First-principles data

Q: What does r2SCAN+DMFT at 600 K with a fixed double counting, paramagnetic give for trigonal AlCo3Hf2 in P-3m1, #164 (double counting: fixed, kelvin: 600)?
A: The band gap of the paramagnetic state from DMFT is 0.0 eV.

In experiments on RbFeF4 (Pbcm), the volume is 15.10 Å³/atom (diffraction).
Q: What does r2SCAN+U give for orthorhombic rubidium tetrafluoroferrate(III) in Pmmn, #59?
A: The average volume per atom is 15.3 A^3/atom.

Task: estimate the DFT (r2SCAN) result for Ca4Y4Mn2Fe2GaZr3O24 in Cc.
Answer: mass density 5.18 g/cm^3, decomposition energy ΔE_d (compound minus competing phases) 37 meV/atom and cohesive energy (E_coh) 6.32 eV/atom

Task: estimate the B3LYP result for orthorhombic TaNSe in Pmmn, #59.
Answer: calculated direct band gap 1.18 eV, calculated band gap with SOC 1.20 eV, mass density 4.86 g/cm^3 and decomposition energy ΔE_d (compound minus competing phases) -34 meV/atom